r²SCAN predicts that Cd$_2$Cl$_2$F$_4$InTl in I4mm (at a pressure of 1 GPa) has a V/N of 20.7 Å3/atom. GGA-PBEsol gives BeS$_2$Zn in R3m (biaxially strained by -1.6% in the (0001) plane) a V/N of 16.3 Å3/atom. DFT-LDA gives NbOIBr in P1 (remark: doubtful) a V/N of 24.2 Å3/atom. r²SCAN gives CdLi$_4$N$_2$ in R$\bar{3}$m a V/N of 10.9 Å3/atom. r²SCAN predicts that Li$_2$NaO$_4$Ta in C2/m has a V/N of 10.7 Å3/atom. HISS gives Al$_2$In$_3$P$_3$Sb$_2$ in R3m a V/N of 26.6 Å3/atom. HSE predicts that CN$_2$Zn in I$\bar{4}$2d (at a pressure of 6 GPa) has a V/N of 12.1 Å3/atom. In the lab, CN2Zn (I-42d) at ambient pressure shows a volume of 13.16 Å³/atom (293 K, diffraction). rev-vdW-DF2+U predicts that Ge$_2$O$_8$TiZr in Immm has a V/N of 10.9 Å3/atom. r²SCAN predicts that Al5P3Sb2 in R3m has a V/N of 23.9 Å3/atom. DFT-LDA predicts that MgYPdAg in F-43m has a V/N of 18.7 Å3/atom. PET-OMat-S (machine-learned potential) gives AuNi$_2$Sn in I4/mmm a V/N of 14.8 Å3/atom. GAM predicts that Ag$_2$SSe$_3$Y$_2$ in Cm (at a pressure of 2 GPa) has a V/N of 26.2 Å3/atom. r²SCAN predicts that In3VNi2Se6 in P-62m has a V/N of 22.1 Å3/atom. WC predicts that gamma-GeMg$_2$O$_4$ has a V/N of 10.2 Å3/atom. When it is measured, the volume is 10.01 Å³/atom (diffraction). PET-MAD-S 1.6+D3(BJ) (machine-learned potential) gives FrNbS$_4$Tl$_2$ in I$\bar{4}$2m ([110] axis strained uniaxially by -1.6%) a V/N of 31.5 Å3/atom. MACE-MPA-0 (machine-learned potential) predicts that AlAsC$_2$W$_4$ in P$\bar{6}$m2 has a V/N of 13.1 Å3/atom. DFT-LDA gives PdV in P4/mmm a V/N of 13.3 Å3/atom. PET-OMAD-S (machine-learned potential) gives Al$_5$MoTi$_2$ in Pmmm a V/N of 15.3 Å3/atom. GGA-PBEsol predicts that AlHgZn in P4/nmm has a V/N of 18.3 Å3/atom. r2SCAN+D3(BJ) gives Ti2SSe3 in Pm (+3% uniaxial strain along [100]) a V/N of 21.7 Å3/atom. r2SCAN+D4 gives AuNa$_3$Te$_2$ in R$\bar{3}$c a V/N of 30.7 Å3/atom. PET-OMAD-S (machine-learned potential) gives InGa6As5Sb2 in Imm2 (+2% biaxial strain in the (001) plane) a V/N of 25.5 Å3/atom. HSE06+D3(BJ) gives TlIn3H4Te4 in P1 a V/N of 26.4 Å3/atom. HSE gives CSn$_7$ in Amm2 a V/N of 29.7 Å3/atom. r2SCAN+SOC gives Au$_2$Cs$_3$P$_2$Rb in Pm (biaxially strained by +1.5% in the (001) plane) a V/N of 34.7 Å3/atom. SevenNet-0 (machine-learned potential) predicts that As$_2$Ca$_3$P in P$\bar{6}$2m ([0001] axis strained uniaxially by -0.75%) has a V/N of 26.0 Å3/atom. r2SCAN+D3(BJ)-ATM gives Ba$_2$NaO$_4$Sc in P4/mmm a V/N of 18.5 Å3/atom. DFT-LDA predicts that ScTe in P$\bar{6}$m2 has a V/N of 23.7 Å3/atom. Experiment gives ScTe (P63/mmc) a volume of 24.71 Å³/atom (293 K, diffraction). r²SCAN predicts that GeMgTa in P4/nmm has a V/N of 18.6 Å3/atom. MACE-MPA-0 (machine-learned potential) predicts that La$_3$S$_{12}$Sc$_4$Y in Pm has a V/N of 22.5 Å3/atom. r²SCAN predicts that Cd$_2$HgS$_4$Zn in R3m has a V/N of 24.0 Å3/atom. SevenNet-l3i5 (machine-learned potential) predicts that BaIn$_3$Pt in I4mm has a V/N of 27.9 Å3/atom.